DFT results

crystal	space group	observed	method	remark	result
plumbic oxide	R3̄m	PbO2 (P42/mnm): volume 13.87 Å³/atom (diffraction)	r2SCAN+rVV10	-	volume 12.9 Å³ per atom
CsRbTa₂O₆	C2/m	-	r2SCAN	-	elastic shear modulus 27 GPa; E 71 GPa
platinous sulfide	P4₂/mmc	optical gap 0.8 eV (tetragonal, B17, polycrystal), density 10.25 g/cm³ (tetragonal, 298 K)	HSEsol	-	theoretical E_g^dir 1.86 eV; theoretical band-gap energy (incl. SOC) 1.47 eV; theoretical density 10.37 g/cm³; decomposition energy (negative if stable) -171 meV atom⁻¹
Ce3PbB	Pm-3m	-	r2SCAN	-	maximum local magnetic moment 0.82 μ_B; saturation magnetic polarisation J_s 0.25 T; absolute DOS spin polarization at E_F 66 %; energy gain of the FM state over the most stable alternative spin configuration 9 meV per magnetic atom
BaMg₂P₂	I4/mmm	-	HSEsol	-	theoretical band gap E_g 1.16 eV
Ba₃Nb₄O₁₂	P4/mmm	-	r2SCAN	-	volume 14.0 Å³ per atom
calcium metaborate	Cc	CaB2O4 (Pccn): volume 10.35 Å³/atom (diffraction)	PBE	-	volume 9.2 Å³ per atom
Fe(SO₄)F₂	P4/n	-	r2SCAN+U	-	formation enthalpy -1.59 eV/atom
B1 iron monoxide	-	-	r2SCAN	the magnetic order is undecided	net magnetization 2.00 μ_B/atom
W₅FeB₄	P4/m	-	PBE	-	net magnetization 0.18 μ_B/atom
RbYO₂	P6₃/mmc	-	r2SCAN	-	volume 17.0 Å³ per atom
Na₂ZrGeSe₄	C2/c	-	r2SCAN+rVV10	-	theoretical E_g^dir 1.51 eV